formula  space group  system  functional  remark  result  experiment
BiSeI  Pnma, No. 62  -  revTPSS  -  theoretical least direct gap 1.61 eV  BiSeI (Pnma): smallest direct gap = 1.39 eV (film, room-temperature photoluminescence peak)
tetragonal SnO  -  -  MS2  -  lattice constant a 3.832 Å; lattice constant c 4.839 Å  a = 3.803, c = 4.838 Å (black, litharge type)
PbCrO₄  P2₁/c, No. 14  -  vdW-DF3-opt2  -  energy of formation -1.8 eV/atom  formation enthalpy = -930.9 kJ/mol (298.15 K)
ilmenite-type NiTiO₃  -  -  DFT-LDA  -  highest phonon at Γ with LO-TO splitting 660 cm⁻¹  -
CdCl2-type NiI₂  -  -  B3LYP  it relaxed far from the starting structure; in its own antiferromagnetic order  net moment 0.0 μB/atom  -
tetragonal CaWO₄  -  -  HSEsol  -  isotropic shear modulus 35.5 GPa; isotropic Young's modulus 93.4 GPa; isotropic Poisson's ratio 0.317; elastic constant C11 153 GPa; elastic constant C12 69.7 GPa; elastic constant C13 46.8 GPa  shear modulus = 37.41 GPa (tetragonal, 293 K, Hill average of measured adiabatic single-crystal elastic constants), Young's modulus = 96 GPa, Poisson's ratio = 0.299 (tetragonal, 293 K, Hill average of single-crystal elastic constants), C11 = 143 GPa (single crystal, 293 K), C12 = 61 GPa (scheelite, single crystal, 298 K), C13 = 39.2 GPa (tetragonal, single crystal, 298 K)
NaInO₂  R3̄m, No. 166  -  r2SCAN+D4  -  lattice constant a 3.234 Å; lattice constant c 16.242 Å  a = 3.235, c = 16.35 Å (CsCl2I type)
Cs2CuCl4  Pnma  -  r2SCAN+D4  -  isotropic shear modulus 5.33 GPa; isotropic Young's modulus 14.3 GPa; isotropic Poisson's ratio 0.340; elastic constant C11 25.9 GPa; elastic constant C12 7.1 GPa; elastic constant C13 11.6 GPa  -
sulvanite-type Cu₃NbS₄  -  -  r²SCAN  -  lattice constant a 5.481 Å  a = 5.5 Å (X-ray diffraction)
CsCl-type CsBr  -  -  GGA-PBEsol  -  isotropic shear modulus 9.49 GPa; isotropic Young's modulus 23.7 GPa; isotropic Poisson's ratio 0.250; elastic constant C11 31.2 GPa; elastic constant C12 8.2 GPa; elastic constant C13 8.2 GPa  shear modulus = 8.8 GPa (cubic, polycrystal, 293 K), Young's modulus = 23.4 GPa (polycrystal, 220 K, Hill average computed from single-crystal elastic constants), Poisson's ratio = 0.259 (polycrystal, 300 K, Hill average computed from single-crystal elastic constants), C11 = 34.37 GPa (single crystal, 4.2 K), C12 = 8.4 GPa (CsCl type, single crystal, 298 K)
Na₃VB₆O₁₃  P2₁2₁2₁, No. 19  -  rVV10  -  volume 11 Å³/atom  volume = 10.77 Å³/atom (273 K, diffraction)
Cr₂N  P3̄1m, No. 162  -  GGA-PBEsol  -  lattice constant a 4.726 Å; lattice constant c 4.351 Å  a = 4.806, c = 4.479 Å (hexagonal)
C14 TiCr2  P63/mmc  -  r2SCAN+rVV10  -  isotropic shear modulus 75.8 GPa; isotropic Young's modulus 204 GPa; isotropic Poisson's ratio 0.343; elastic constant C11 340 GPa; elastic constant C12 152 GPa; elastic constant C13 161 GPa  -
Heusler Mn2VAl  Fm-3m  -  revTPSS  -  energy of formation -0.3 eV/atom  -
eulytine (Bi₄Si₃O₁₂)  -  -  HSE06+D3  -  energy of formation -2.1 eV/atom  -
Magnéli phase Ti₄O₇  -  -  HSE06+D3  -  theoretical least direct gap 1.36 eV  -
NaV₂O₄  C2/c, No. 15  -  GGA-PBEsol  -  energy of formation -2.3 eV/atom  -
CaFeSi2O6  C2/c  -  LAK  -  elastic constant C33 265 GPa; elastic constant C44 66.5 GPa; elastic constant C66 39.9 GPa  -
Cs2Hg3S4  Ibam  -  r2SCAN+D4  -  volume 30 Å³/atom  volume = 29.19 Å³/atom (293 K, diffraction)
Ag7PbP3S12  P21/c  -  r²SCAN  -  volume 22 Å³/atom  volume = 21.37 Å³/atom (293 K, diffraction)
Ag3CuS2  I41/amd  -  DFT-LDA  -  lattice constant a 7.932 Å; lattice constant c 12.522 Å  a = 8.648 Å (jalpaite, tetragonal I4_1/amd)
SrCu₂O₂  I4₁/amd, No. 141  -  revPBE  -  energy of formation -1.3 eV/atom  -
YAl2  Fd-3m  -  GGA-PBEsol  -  elastic constant C33 182 GPa; elastic constant C44 59.9 GPa; elastic constant C66 59.9 GPa  -
NaOsO3  Pnma  -  revPBE  in its own antiferromagnetic order  net moment 0.0 μB/atom  -
SrTa2O6  Pnma  on the r2SCAN structure  HLE17  -  theoretical band gap 3.4 eV  band gap = 4.4 eV (powder, diffuse-reflection absorption spectroscopy)
Cs₂ZnGe₃S₈  P2₁/c, No. 14  -  optB86b-vdW  it relaxed far from the starting structure  lattice constant a 7.263 Å; lattice constant b 17.014 Å; lattice constant c 14.928 Å; cell angle β 124.91 degrees  -
zircon LuVO₄  -  -  PBE0  the highest polar mode's  TO phonon at Γ 833 cm⁻¹  -
Ca₂N  R3̄m, No. 166  -  LAK  -  elastic constant C33 58.7 GPa; elastic constant C44 3.1 GPa; elastic constant C66 40.2 GPa  -
B2 FeAl  -  -  optB88-vdW  -  isotropic shear modulus 97.2 GPa; isotropic Young's modulus 247 GPa; isotropic Poisson's ratio 0.271; elastic constant C11 260 GPa; elastic constant C12 140 GPa; elastic constant C13 140 GPa  Young's modulus = 260 GPa
EuTiO₃  Pm3̄m, No. 221  -  GGA-PBE  -  spin moment of Eu 6.61 μB  -
cubic ScF₃  -  -  vdW-DF3-opt2  -  isotropic shear modulus 42.4 GPa; isotropic Young's modulus 111 GPa; isotropic Poisson's ratio 0.305; elastic constant C11 247 GPa; elastic constant C12 18.1 GPa; elastic constant C13 18.1 GPa  -
α-Bi₂O₃  P2₁/c, No. 14  -  HSE  -  theoretical band gap 3.6 eV  band gap = 2.85 eV (α, monoclinic)